DFT results

* MgCuP (space group #129): PET-MAD-S 1.6 (machine-learned potential) min. optical phonon freq. at Γ (imag. as negative) 112.9 cm⁻¹
* Ru2Cu2Co (space group #71): PET-OMat-S (machine-learned potential) min. optical phonon freq. at Γ (imag. as negative) 106.6 cm⁻¹
* MgMoO4 (space group C2/c): r2SCAN+D3(BJ)-ATM min. optical phonon freq. at Γ (imag. as negative) -145.4 cm⁻¹, orientationally averaged electronic relative permittivity εr,∞ 4.252, directionally averaged long-wavelength refractive index 2.062; vs measured: MgMoO4 (C2/m): refractive index 1.83 (powder, at 589 nm, middle principal value, grain immersion in white light)
* MnO (space group #186), keeping the CdO lattice: r²SCAN min. optical phonon freq. at Γ (imag. as negative) 107.8 cm⁻¹
* ZrRuFeSn (space group F-43m), +1.6% uniaxial strain along [110]: GGA-PBEsol min. optical phonon freq. at Γ (imag. as negative) 185.9 cm⁻¹
* MgLaCu2 (space group Fm-3m), +3.6% biaxial strain in the (111) plane: PET-OMAD-S (machine-learned potential) min. optical phonon freq. at Γ (imag. as negative) 46.56 cm⁻¹
* Mg2SiO4 (space group #36), (001)-plane biaxial strain: -1.2%: GGA-PBEsol min. optical phonon freq. at Γ (imag. as negative) 103.3 cm⁻¹, orientationally averaged electronic relative permittivity εr,∞ 3.303, directionally averaged long-wavelength refractive index 1.817; vs measured: unstrained Mg2SiO4 (forsterite): refractive index 1.67 (at 589 nm, single value for birefringent crystal)
* ordered Ta0.25Nb0.75S2 (space group #160): rVV10 min. optical phonon freq. at Γ (imag. as negative) 94.52 cm⁻¹